Formula	Symmetry	System	Theory	Remark	Result	experiment
Ba3Dy2P4S16	Pbcn	-	PBE0	-	lattice constant a 19.312 Å; lattice parameter b 10.380 Å; c-axis length 12.717 Å	a = 19.112, b = 10.265, c = 12.602 Å (293 K, diffraction, on the paper's own axes)
Ba3Er2P4S16	Pbcn	-	GGA-PBEsol	-	enthalpy of formation -1.21 eV/atom	-
hexagonal chromium(I) hydride	-	-	optB86b-vdW	-	net magnetic moment μ 0.00 μB per atom	-
aluminium antimonide	F-43m	-	r²SCAN	without LO-TO splitting	highest phonon wavenumber at q = 0 (without LO–TO splitting) 314 cm⁻¹	highest zone-centre phonon = 319 cm⁻¹ (infrared reststrahlen reflectivity)
barium gadolinium niobate double perovskite	I4/m	structure relaxed with r2SCAN+D3	HSE	on the structure from r²SCAN+D3	optical dielectric constant 4.28	-
beta-silver monoiodide	-	-	r2SCANh	-	average volume per atom 35.7 Å3/atom	volume = 34.03 Å³/atom (diffraction)
Cu2NiSn	Fm-3m	-	vdW-DF-cx	-	enthalpy of formation 0.02 eV/atom	Cu2NiSn (alloy, Fm-3m): formation enthalpy = -56.39 kJ/mol (298 K, tin solution drop calorimetry)
tetragonal zircon bismuth vanadium tetraoxide	-	-	SCAN	-	enthalpy of formation -2.06 eV/atom	-
wolframite-type magnesium wolframate	-	-	optB88-vdW	-	modulus of elasticity in shear (isotropic) 65.3 GPa; E_iso 170 GPa; isotropic Poisson's ratio 0.301; elastic modulus C11 218 GPa; elastic modulus C12 98.4 GPa; elastic modulus C13 98.4 GPa	-
KCu3S2	C2/m	-	optB88-vdW	-	lattice constant a 14.652 Å; lattice parameter b 3.911 Å; c-axis length 8.250 Å; beta 113.58 degrees	a = 14.773, b = 3.946, c = 8.182 Å (single crystal, X-ray diffraction, on the paper's own axes)
dineodymium tritelluride	Pnma	geometry: r2SCAN-rVV10	HISS	4f levels left out	calculated smallest direct band-gap energy Eg,dir 0.55 eV	Nd2Te3 (Th3P4 type, I-43d): band gap = 0.6 eV
PbBi2S4	Pnma	-	PBE+D3	-	modulus of elasticity in shear (isotropic) 27.9 GPa; E_iso 71.3 GPa; isotropic Poisson's ratio 0.280; elastic modulus C11 81.4 GPa; elastic modulus C12 35.6 GPa; elastic modulus C13 31.1 GPa	-